As measured, MnPdGe (P-62m) has a saturation moment per atom of 1.167 μB (powder, 6 K, saturation magnetization). r²SCAN gives MnPdGe (Pnma) (remark: the magnetic order is undecided) a magnetic moment per atom of 0.00 μB/atom.
HSE06+D3 gives CdGa2SnP4 (I-42m) a magnetic moment per atom of 0.00 μB/atom.
r²SCAN gives Tb2C2Te (C2/c) (remark: 4f moments left out) a magnetic moment per atom of 0.00 μB/atom.
PBEsol predicts that Mg16Co15SnGe16 (I-42m) has a magnetic moment per atom of 0.00 μB/atom.
optB86b-vdW predicts that K2HgO2 (I4/mmm) has a magnetic moment per atom of 0.00 μB/atom.
r²SCAN+D4 predicts that MoTeSe (Pnma) has a magnetic moment per atom of 0.00 μB/atom.
PBEsol predicts that Sc3O (P6_322) has a magnetic moment per atom of 0.00 μB/atom.
r²SCAN+rVV10 predicts that Pb23CrSn8Te32 (Cm) has a magnetic moment per atom of 0.06 μB/atom.